Simulation summary

GGA-PBEsol predicts that the (010) face of orthorhombic AuCuSn2 (space group Imm2, no. 44) (film thickness 15.7 Å) has a WF of 4.53 eV.
HSE06 predicts that Ga substituting for Zn (site 2 of 2) in Zn3P2S8 (space group P-4n2) (1 in 6) (remark: doubtful) has a cell spin magnetic moment of 0.500 μ_B and a maximum site-projected spin moment of 0.166 μ_B.
PBE+D3(BJ) predicts that 3R-Nb2CS2 has a cell volume per atom of 15.2 A^3/atom. Measurements on it find a volume of 15.76 Å³/atom (diffraction).
GGA-PBE predicts that tetragonal Li2Fe2PAs (space group P4mm, no. 99) has an electronic density of states near the Fermi level (within about 0.4 eV) of 0.550 states/eV per atom.
LDA predicts that the (010) face of orthorhombic ordered Hf0.5Zr0.5O2 (space group Cmmm, no. 65) (film thickness 10.4 Å) (remark: doubtful: it includes the strain energy of another functional's geometry) has a surface energy γ of 1.35 J/m^2.
GGA-PBEsol predicts that cubic ordered Al0.75Ga0.25As (space group P-43m, no. 215) has an enthalpy of formation of -0.40 eV/atom.
PET-MAD-S 1.6 (machine-learned potential) predicts that the (0001) face of trigonal HfZr2S6 (space group P-3m1, no. 164) (film thickness 8.7 Å) has a surface energy γ of 0.74 J/m^2.
PET-OMAD-S (machine-learned potential) predicts that rhombohedral Hf3TiC2N2 (space group R3m, no. 160) has an enthalpy of formation of -1.52 eV/atom.
GGA-PBE predicts that the (100) face of orthorhombic CoB (space group Pnma, no. 62) (film thickness 12.9 Å) has a calculated VBM–CBM gap of 0.00 eV. In experiments on bulk CoB (Pnma), the band gap is 0 eV (a metal, no gap).
r²SCAN predicts that LaSc (space group Pmma) has a D_calc of 4.927 g/cm^3, an average distance from each atom to its closest neighbor of 3.421 Å, an average distance between Sc and its 12 nearest neighbours of 3.594 Å and an average distance between La and its 12 nearest neighbours of 3.596 Å.
rev-vdW-DF2 predicts that Hf2SSe3 (space group Pm) has a calculated maximum bandgap in the neighbourhood of the Fermi energy of 0.366 eV and a calculated electronic gap between occupied and empty levels of 0.366 eV. Experimentally, Hf2SSe3 (alloy, P-3m1) has a band gap of 1.35 eV (300 K, optical absorption edge).
GGA-PBEsol predicts that V_Ge^{0} (site 3 of 7) in trigonal ordered Si0.125Ge0.875 (space group P3m1, no. 156) (72-atom simulation cell) (remark: doubtful) has a cell spin magnetic moment of 0.250 μ_B and a maximum site-projected spin moment of 0.039 μ_B.